DFT results

With PBEsol+D3(BJ), we obtain for alpha-Cl2Mg ((0001) plane strained biaxially by +2%) a cell volume per atom of 21.4 Å³/atom. Experimentally, unstrained Cl2Mg (R-3m) has a volume of 21.88 Å³/atom (diffraction).
Calculations on As2PbSi [R3m, no. 160] (external pressure of 1.5 GPa) with rev-vdW-DF2 yield a cell volume per atom of 27.7 Å³/atom.
Calculations on AgMn3N [P-4m2, no. 115] ((001) plane strained biaxially by +2%) with PET-OMat-S (machine-learned potential) (remark: doubtful) yield a cell volume per atom of 13.0 Å³/atom. Experimentally, unstrained AgMn3N (Pm-3m) has a volume of 12.99 Å³/atom (diffraction).
With PBE+U, we obtain for CaCoF6Rb2 [P4/mmm, no. 123] a cell volume per atom of 16.4 Å³/atom.
Calculations on Cr6Ge6Mg [P6/mmm, no. 191] with PBE yield a cell volume per atom of 14.1 Å³/atom.
Calculations on F4K2OTe [Cmcm, no. 63] (external pressure of 3 GPa) with r2SCAN yield a cell volume per atom of 15.8 Å³/atom. Experiment gives F4K2OTe (Cmcm) at ambient pressure a volume of 17.95 Å³/atom (diffraction).
With PET-OMat-S (machine-learned potential), we obtain for Co3Fe4Ni [Im-3m, no. 229] (+1% strain applied along the [111] axis) a cell volume per atom of 11.5 Å³/atom.
With SCAN, we obtain for Co3GeSi2Ti3 [P-62m, no. 189] (remark: doubtful) a cell volume per atom of 12.9 Å³/atom.